Simulation summary

| compound | space group | case | lab value | theory | remark | result |
|---|---|---|---|---|---|---|
| B2 FeCo | Pm-3m, no. 221 | - | volume 11.66 Å³/atom (diffraction) | DFT (LDA) | - | volume per atom 10.6 Å³ per atom |
| Hf2Zr3S10 | I4/mmm | - | - | MACE-MPA-0 (machine-learned potential) | - | volume per atom 20.4 Å³ per atom |
| AuAgAl | R3m, no. 160 | applied [0001]–[11-20] shear of +3.6% | - | DFT (PBE) | - | D(E) averaged from about 0.2 eV below to about 0.2 eV above EF 0.267 states/eV per atom; average Fermi velocity 10.54 10⁵ m/s; total energy per atom referenced to zero strain 2.427 meV per atom; shearing stress (τ) 1.289 GPa |
| NbWO4 | Cmmm, no. 65 | (100) plane strained biaxially by -0.8% | - | DFT (LDA) | - | calculated bandgap energy 0.00 eV |
| ordered RuGe0.25Si0.75 | Pm, no. 6 | with the lattice vectors of Pt4GeSi3 | - | DFT (PBEsol) | - | calculated bandgap energy 0.00 eV |
| LaAlO3 (lanthanum aluminium oxide) | P3m1, no. 156 | - | LaAlO3 (Pm-3m): volume 11.08 Å³/atom (diffraction) | DFT (LDA) | - | volume per atom 12.7 Å³ per atom |
| ordered In0.5Ga0.5S | R3m, no. 160 | - | - | revPBE | doubtful: it includes the strain energy of another functional's geometry | enthalpy of formation -0.50 eV atom⁻¹ |
| Zr2Ti2Hf3Si5 | C2, no. 5 | pressure: 4.5 GPa | - | DFT (PBEsol) | - | volume per atom 16.6 Å³ per atom |
| NaAuC2N2 | R-3, no. 148 | pressure: 2.5 GPa | - | r2SCAN+rVV10 | - | electron effective mass 0.14 m₀ |
| InPO4 (indium orthophosphate) | P3_121, no. 152 | applied [1-100]–[11-20] shear of +3% | - | DFT (r2SCAN) | doubtful | mh* (harmonic average over directions) 3.533 m₀ |
| Co3Ag3Al2 | Fmmm, no. 69 | - | - | DFT (r2SCAN) | - | D(E) averaged from about 0.2 eV below to about 0.2 eV above EF 0.417 states/eV per atom; spin polarisation near the Fermi level -21.15 %; maximum local spin moment 1.654 Bohr magnetons |
| Sr2Mn2O5 | Pbam, no. 55 | (010) plane strained biaxially by +1.5% | - | PBEsol+U | not the ground state | net spin moment 0.89 μ_B/atom |